[rev-vdW-DF2] BaMgAuZn (No. 160), (11-20)-oriented surface, 4.7 Å thick layer: work function = 2.68 eV
[HSE12s] Ca2Ni4ZnP3 (No. 21), sulfur dopant on a phosphorus site (SP) (5-fold site), sublattice concentration 1/9: density of states within about 0.4 eV of the Fermi energy = 0.322 states/eV per atom
[PET-OMAD-S (machine-learned potential)] Mg2CdHgTe4 (No. 156): heat of formation = -0.54 eV per atom
[MS-PBEl] CaMgSb (I4/mmm): density of states within about 0.2 eV of the Fermi energy = 0.223 states/eV per atom
[WC] Ba3WO6 (P21/c): calculated largest spacing between adjacent energy levels near the Fermi level = 2.821 eV, calculated energy separation between the highest filled and lowest empty states = 2.821 eV
[r2SCAN+SOC] Ti3S4Se2 (P3m1), As substituting for Se (site 2 of 2), 1 in 8: density of states within about 0.4 eV of the Fermi energy = 0.236 states/eV per atom
[HLE17] RuPd7 (No. 225), neutral palladium vacancy (VPd) (next to 12 Pd), 32 atoms per supercell: density of states within about 0.4 eV of the Fermi energy = 1.619 states/eV per atom
[AM05] RbCuO (No. 139), cadmium dopant on a copper site (CdCu), sublattice concentration 1/12: total spin magnetic moment of the cell = 0.913 μB, maximum atom-resolved spin moment = 0.132 μB
[PET-MAD-S 1.6 (machine-learned potential)] Mg3Zn2Sn (P4/mmm) (remark: without LO-TO splitting): highest optical phonon frequency at Γ = 235 cm-1
[r2SCAN] In2Ga3N3As2 (No. 8): separation of the closest pair of atoms = 1.949 Å
[OFR2] YLuO3 (Pnma): photon energy at which the absorption coefficient reaches 10 μm⁻¹ = 5.158 eV, optical reflectance for 589 nm light = 13.91 %, refractive index at 589 nm = 2.190, k (589 nm) = 0.000, refractive index at 193 nm = 2.703, k (193 nm) = 0.997
[HSE06] Rb4AuBr3 (No. 65), neutral interstitial oxygen (O(i)), vs. pure elements, 32 atoms/cell: ΔEf = -0.77 eV
[r2SCAN] BaRh3Ge2 (No. 191), strontium dopant on a barium site (SrBa), sublattice concentration 1/6: substitution energy = -0.22 eV
[r2SCAN] In7GaS8 (Pm), Si substituting for In (site 5 of 5), 7.14% Si: lattice parameter along the a axis = 4.657 Å, unit-cell parameter b = 7.762 Å, length of lattice vector c = 10.59 Å, doped-site bond distance d_avg, averaged over the 4 nearest neighbours = 2.379 Å, ΔV_atom/V_atom = -2.313 %
[r2SCAN] Y8PTe4Se3 (No. 166), neutral interstitial helium (He(i)), vs. pure elements, 32 atoms/cell: ΔEf = 1.65 eV
[HSE06] cubic cesium hafnium bromide, (111)-oriented surface, 18.7 Å thick layer: surface formation energy = 0.05 J/m^2
[HSE06] Sr5AgZn4 (No. 123), (110)-oriented surface, 5.4 Å thick layer: work function = 2.57 eV
[r2SCAN] ScCu5Ga6Si (No. 8), near configuration: density of states within about 0.4 eV of the Fermi energy = 0.253 states/eV per atom
[HSE06] Cs3Rb2I5, (100) thin film, approx. thickness: 8 Å, orientation: {211} (parent cubic basis), substitution: K for outermost Cs: ionization potential = 5.71 eV
[r2SCAN] SrCaSn6 (No. 166): lattice parameter along the a axis = 6.828 Å, length of lattice vector c = 34.12 Å, mass per unit volume = 6.076 g/cm3, ⟨dNN⟩ = 3.178 Å, separation of the closest pair of atoms = 3.053 Å
[MS1] Hf2TaRu (No. 123), (110)-oriented surface, 9.1 Å thick layer: density of states within about 0.2 eV of the Fermi energy = 0.856 states/eV per atom
[DD-r2SCANH] ScVO4 (scandium vanadate) (No. 15), iridium dopant on a vanadium site (Ir(V)), sublattice concentration 1/4: calculated largest spacing between adjacent energy levels near the Fermi level = 1.897 eV, calculated energy separation between the highest filled and lowest empty states = 1.897 eV, total spin magnetic moment of the cell = 2 μB, maximum atom-resolved spin moment = 1.174 μB; vs experiment: undoped ScVO4 (I41/amd): optical gap = 3.49 eV (77 K, lowest band of the luminescence excitation spectrum)
[HSEsol] La2ZrO5 (No. 63), neutral lanthanum vacancy (VLa), 32 atoms per supercell (remark: doubtful): calculated largest spacing between adjacent energy levels near the Fermi level = 2.494 eV
[DD-RSH-CAM] Fr2PtH4 (I4/mmm), neutral Fr vacancy, 28-atom cell (remark: doubtful: a hybrid seldom loses a moment, so this one has probably kept a false state from its start): calculated largest spacing between adjacent energy levels near the Fermi level = 4.062 eV, calculated energy separation between the highest filled and lowest empty states = 0.000 eV, total spin magnetic moment of the cell = 0.000 μB, maximum atom-resolved spin moment = 0.072 μB
[r2SCAN] Cu3FeS4 (No. 121), gallium dopant on an iron site (GaFe), sublattice concentration 1/4: lattice parameter along the a axis = 5.219 Å, length of lattice vector c = 10.40 Å, doped-site bond distance d_avg, averaged over the 4 nearest neighbours = 2.279 Å, ΔV_atom/V_atom = 0.493 %
[PBEsol] PbSnS2 (No. 59), (010)-oriented surface, 11.7 Å thick layer: ⟨dNN⟩ = 2.655 Å, geometric slab thickness excluding atomic radii = 8.806 Å, separation of the closest pair of atoms = 2.587 Å
[HSE06+D3(BJ)] SnPtS3Se (No. 8), aluminum dopant on a platinum site (AlPt), sublattice concentration 1/6: calculated largest spacing between adjacent energy levels near the Fermi level = 1.268 eV, calculated energy separation between the highest filled and lowest empty states = 0.000 eV
[HSE06] Zr2TiZn3 (No. 123): density of states within about 0.2 eV of the Fermi energy = 0.210 states/eV per atom
[r2SCAN+SOC] L12 Pt3Sn (No. 221), indium dopant on a platinum site (InPt), sublattice concentration 1/24 (remark: doubtful: it includes the strain energy of another functional's geometry): substitution energy = 0.78 eV
[r2SCAN] Y3Ru2Au (No. 123), (110)-oriented surface, 9.6 Å thick layer: ⟨dNN⟩ = 2.863 Å, geometric slab thickness excluding atomic radii = 7.428 Å, separation of the closest pair of atoms = 2.725 Å
[PBEsol] B1 lanthanum nitride: cell volume per atom = 18.1 Å^3/atom; vs experiment: volume = 18.50 Å³/atom (diffraction)
[HSE06] TaSiC2 (No. 8), (010)-oriented surface, 6.5 Å thick layer (remark: doubtful): CBM depth below vacuum = 3.73 eV